First-principles data

formula & space group & system & experiment & theory & mean atomic volume [Å³/atom] \\
\hline
Sc$_3$Ga$_2$AlN$_6$ & Cm, No. 8 & - & - & PBE & 12.7 \\
ilmenite-type magnesium metastannate & - & under 5 GPa & - & PBE+D3(BJ) & 11.3 \\
rhombohedral tungsten disulfide & - & -1.5% (0001) biaxial strain & unstrained WS2 (R3m): volume = 17.74 Å³/atom (diffraction) & PET-OMat-S+D3(BJ) (machine-learned potential) & 17.2 \\
BaNi$_4$PbSi$_2$ & P$\bar{6}$m2, No. 187 & - & - & PBEsol & 16.9 \\
KLaTiO4 & P4/nmm & - & volume = 14.20 Å³/atom (298 K, diffraction) & PBEsol & 14.0 \\
In$_2$Ga$_2$SeTe$_3$ & Fmm2, No. 42 & under 4.5 GPa & - & LAK & 28.5 \\
TiTaSiGe & Pmmm, No. 47 & +2.25% (001) biaxial strain & - & PBEsol & 15.8 \\
SnGeSSe$_3$ & P3m1, No. 156 & - & - & PET-MAD-S 1.6+D3(BJ) (machine-learned potential) & 23.7 \\
body-centered cubic gold & - & - & Au (Fm-3m): volume = 16.88 Å³/atom (293 K, diffraction) & rSCAN & 17.8 \\
Al$_4$PN$_3$ & P$\bar{4}$3m, No. 215 & - & - & PET-MAD-S 1.6 (machine-learned potential) & 12.6 \\
Sr$_2$HfTiO$_6$ & Amm2, No. 38 & -1.5% (100) biaxial strain & - & MACE-MPA-0 (machine-learned potential) & 13.2 \\
CaMgGe$_2$Si$_2$ & R3m, No. 160 & under uniaxial strain of -1.5% in the [1$\bar{1}$00] direction & - & PET-MAD-S 1.6 (machine-learned potential) & 21.1 \\
ScInAl2O6 & P-3m1 & at 3 GPa & - & PET-MAD-S 1.6 (machine-learned potential) & 10.5 \\
MnFe$_2$Co & P3m1, No. 156 & - & - & PBEsol & 9.9 \\
TiReS$_2$Se$_2$ & R3m, No. 160 & - & - & PBE+D3(BJ) & 18.6 \\
Zr$_5$C$_2$N$_3$ & R$\bar{3}$m, No. 166 & - & - & LDA & 11.9 \\
Ti & P6/mmm & - & Ti (P63/mmc): volume = 17.66 Å³/atom (diffraction) & r2SCAN & 17.0 \\
Mg4HfSiO8 & C2/m & -2% uniaxial strain along [010] & - & PET-OMAD-S (machine-learned potential) & 10.6 \\
ordered Si$_{0.5}$Ge$_{0.5}$ & Pm, No. 6 & under uniaxial strain of -1% in the [001] direction & - & Tersoff (force field) & 21.2 \\
GeSi2O6 & C222 & -2.25% biaxial strain in the (001) plane & - & SevenNet-0 (machine-learned potential) & 14.6 \\
LiOH & P4/nmm & -2% biaxial strain in the (001) plane & unstrained LiOH (P4/nmm): volume = 9.08 Å³/atom (diffraction) & r2SCAN+D3(BJ) & 8.0 \\
copper gallium sulfide (CuGaS$_2$) & P6$_3$/mmc, No. 194 & - & CuGaS2 (I-42d): volume = 18.72 Å³/atom (diffraction) & PBEsol & 19.0 \\
Ba$_2$ZrSnO$_6$ & Fm$\bar{3}$m, No. 225 & -1% (001) biaxial strain & - & PET-OMat-S (machine-learned potential) & 14.7 \\
ordered Mg$_{0.5}$Cd$_{0.5}$S & P3m1, No. 156 & - & - & PBE & 24.5 \\
MgAl2HfO6 & R32 & - & - & r2SCAN & 9.4 \\
Mg2TiSiO6 & R3 & +1.6% biaxial strain in the (10-10) plane & - & PET-MAD-S 1.6 (machine-learned potential) & 9.7 \\
L12 Pt$_3$Ag & Pm$\bar{3}$m, No. 221 & - & volume = 14.83 Å³/atom (diffraction) & LDA & 15.0 \\
RbFe$_2$S$_3$ & Cmcm, No. 63 & - & volume = 23.52 Å³/atom (diffraction) & MACE-MPA-0 (machine-learned potential) & 22.1 \\
Ga$_4$PAs$_2$Sb & I$\bar{4}$2m, No. 121 & - & - & r2SCAN & 23.5 \\
GeSi2N4 & P21/m & -3% biaxial strain in the (001) plane & - & PET-OMat-S (machine-learned potential) & 10.8 \\
ordered Zr$_{0.25}$Ti$_{0.75}$O$_2$ & Cm, No. 8 & under 10 GPa & - & rigid-ion Morse (force field) & 12.3 \\
hexagonal close-packed iridium & - & +1.5% (11$\bar{2}$0) biaxial strain & unstrained Ir (Fm-3m): volume = 14.15 Å³/atom (diffraction) & MEAM (force field) & 14.5 \\